Simulation summary

1. Au$_{2}$PtMn (space group P4/mmm): HSE03 (remark: not the ground state) calculated band gap 0.0 eV
2. Sc4Ir3 (space group R-3m), +1% uniaxial strain along [11-20], other dimensions held: vdW-DF2 density of states within about 0.2 eV of the Fermi level 0.564 states/eV per atom
3. Mn2Fe3Co2Ni3 (space group P4/mmm): HISS net magnetic moment 2.2 μB/atom
4. SeO$_{2}$ (space group Pmc2$_{1}$), +2% biaxial strain in the (010) plane: CHGNet 0.3.0+D3(BJ) (machine-learned potential) (remark: doubtful: it relaxed to a cell whose proportions differ from the given one's by over 8%) volume 14 Å³/atom; vs measured: unstrained SeO2 (P42/mbc): volume = 14.65 Å³/atom (173 K, diffraction)
5. CaPb4S5 (space group I4/m): TM volume 26 Å³/atom
6. Cs2RhCl5 (space group P4/mmm): WC density of states within about 0.2 eV of the Fermi level 1.036 states/eV per atom, largest spin moment on one atom 0.127 μB
7. Al$_{2}$Ti (space group Cmmm), at 4.5 GPa: DFT (LDA) density of states within about 0.2 eV of the Fermi level 0.434 states/eV per atom
8. ZrMnIr (space group Imma), +0.75% biaxial strain in the (001) plane: DFT-r2SCAN net magnetic moment 0.0 μB/atom
9. Zn$_{2}$In$_{2}$Pb$_{3}$P$_{4}$ (space group P$\bar{3}$m1): PET-OMat-S (machine-learned potential) shear modulus (Hill average) 21.23 GPa, Young's modulus (Hill average) 55.69 GPa, elastic constant C11 88.22 GPa, elastic constant C12 30.41 GPa, elastic constant C13 33.47 GPa, elastic constant C33 73.19 GPa
10. HfTe2 (space group P63mc), -1.6% biaxial strain in the (0001) plane: DFT (LDA) calculated band gap 0.0 eV
11. DyIBr (space group P2$_{1}$/m): r2SCAN+D3(BJ) net magnetic moment 1.4 μB/atom
12. C$_{26}$H$_{10}$F$_{2}$N$_{4}$S$_{2}$ (space group P$\bar{1}$), at 2 GPa: HLE17 hole mass (harmonic mean over directions) 1.635 m_e
13. CBr$_{3}$F (space group Pnma): HSE06+D3(BJ) calculated smallest direct gap 4.801 eV
14. Al$_{5}$ScLu$_{4}$ (space group P4/mmm), on the lattice of Lu4ScIn5: MS-B86bl calculated band gap 0.0 eV
15. Zr$_{2}$Si (space group Pnma), +2.4% biaxial strain in the (001) plane: TPSS density of states within about 0.4 eV of the Fermi level 0.929 states/eV per atom
16. Pt7Ge3Si (space group P-6m2): DFT-PBEsol density 15.55 g/cm³, mean distance to the nearest neighbour 2.544 Å, lattice constant a 4.101 Å, lattice constant c 11.82 Å, mean distance from the Pt site to its first shell of neighbours 2.793 Å
17. Sc$_{2}$MgSe$_{4}$ (space group P$\bar{4}$2m): DFT-PBEsol bulk modulus 27 GPa
18. LaIrPdSb2 (space group P4/nmm), -4.5% uniaxial strain along [001]: DFT-r2SCAN mean transverse strain 1.912 %
19. Mo3S4Se2 (space group Cm), at 2 GPa: GFN1-xTB (tight binding) (remark: doubtful: it relaxed to a cell whose proportions differ from the given one's by over 8%) volume 18 Å³/atom
20. Na$_{6}$Cs$_{3}$SbAs$_{2}$O$_{12}$ (space group I222): SevenNet-0 (machine-learned potential) (remark: without LO-TO splitting) highest zone-center phonon frequency 757 cm-1
21. Cu$_{2}$SrGeSe$_{4}$ (space group P3$_{2}$21): MS2 hole mass (harmonic mean over directions) 0.355 m_e
22. InAu2Sb (space group P21/m): DFT-r2SCAN density of states within about 0.2 eV of the Fermi level 0.416 states/eV per atom
23. delafossite InCuO$_{2}$ (space group R$\bar{3}$m): DFT-PBEsol volume 14 Å³/atom; vs measured: volume = 13.60 Å³/atom (diffraction)
24. Sn2Si4C5Ge (space group Pmm2), at 10 GPa: DFT-r2SCAN volume 13 Å³/atom